formula, space group, functional, remark, result, measured
inverse spinel Mn2FeO4, Imma, r2SCAN, -, largest atomic magnetic moment 3.81 Bohr magnetons; saturation magnetization 0.00 T; FM stabilisation energy against the most favourable competing order -190 meV per magnetic atom, Mn2FeO4 (spinel): saturation moment per atom 0.221 μB
monoclinic Co3TiO5, C2, r2SCAN+U, -, largest atomic magnetic moment 2.62 Bohr magnetons; saturation magnetization 0.75 T; FM stabilisation energy against the most favourable competing order -19 meV per magnetic atom, -
Ca2MnAlO5, Ima2, r2SCAN+U, -, largest atomic magnetic moment 3.37 Bohr magnetons; saturation magnetization 0.43 T; modulus of the electron spin polarization P(E_F) 100 %; FM stabilisation energy against the most favourable competing order 5 meV per magnetic atom, -
Rh2FeSb, I4/mmm, PBE, -, largest atomic magnetic moment 2.94 Bohr magnetons; saturation magnetization 0.65 T; modulus of the electron spin polarization P(E_F) 36 %; FM stabilisation energy against the most favourable competing order 68 meV per magnetic atom, "Rh2FeSb (phase not stated): saturation moment per atom 0.7 μB (77 K, in 7 kOe)"
Ti9S10, P-6m2, PBE, -, largest atomic magnetic moment 0.25 Bohr magnetons; saturation magnetization 0.00 T; modulus of the electron spin polarization P(E_F) 0.0 %; FM stabilisation energy against the most favourable competing order -2 meV per magnetic atom, -
rhombohedral Li4SrEuPb2, R-3m, r2SCAN, -, largest atomic magnetic moment 6.92 Bohr magnetons; saturation magnetization 0.00 T; modulus of the electron spin polarization P(E_F) 0.0 %; FM stabilisation energy against the most favourable competing order -1 meV per magnetic atom, -
cubic Ca2FeTaO6, Fm-3m, r2SCAN+U, -, largest atomic magnetic moment 4.00 Bohr magnetons; saturation magnetization 0.00 T; FM stabilisation energy against the most favourable competing order -27.2 meV per magnetic atom, -
UAsS, P4/nmm, r2SCAN+rVV10, the magnetic order is undecided, largest atomic magnetic moment 2.36 Bohr magnetons; saturation magnetization 0.49 T; modulus of the electron spin polarization P(E_F) 71 %; FM stabilisation energy against the most favourable competing order 1 meV per magnetic atom, "ordered moment 1.24 μB (for U, 4 K, neutron powder diffraction), saturation moment per atom 0.39 μB (4.2 K, spontaneous moment from easy-axis magnetisation)"
monoclinic LiMn4AsSe3, Cm, r2SCAN, -, largest atomic magnetic moment 4.06 Bohr magnetons; saturation magnetization 0.00 T; FM stabilisation energy against the most favourable competing order -414 meV per magnetic atom, -
YFe4Pd2, P42/mnm, r2SCAN, -, largest atomic magnetic moment 3.07 Bohr magnetons; saturation magnetization 1.26 T; modulus of the electron spin polarization P(E_F) 23 %; FM stabilisation energy against the most favourable competing order 124 meV per magnetic atom, -
orthorhombic Cd2FeO4, Pbam, r2SCAN+U, -, largest atomic magnetic moment 3.45 Bohr magnetons; saturation magnetization 0.57 T; modulus of the electron spin polarization P(E_F) 100 %; FM stabilisation energy against the most favourable competing order 15 meV per magnetic atom, -
MgTiH4, P4/mmm, r2SCAN, -, largest atomic magnetic moment 0.82 Bohr magnetons; saturation magnetization 0.00 T; FM stabilisation energy against the most favourable competing order -111 meV per magnetic atom, -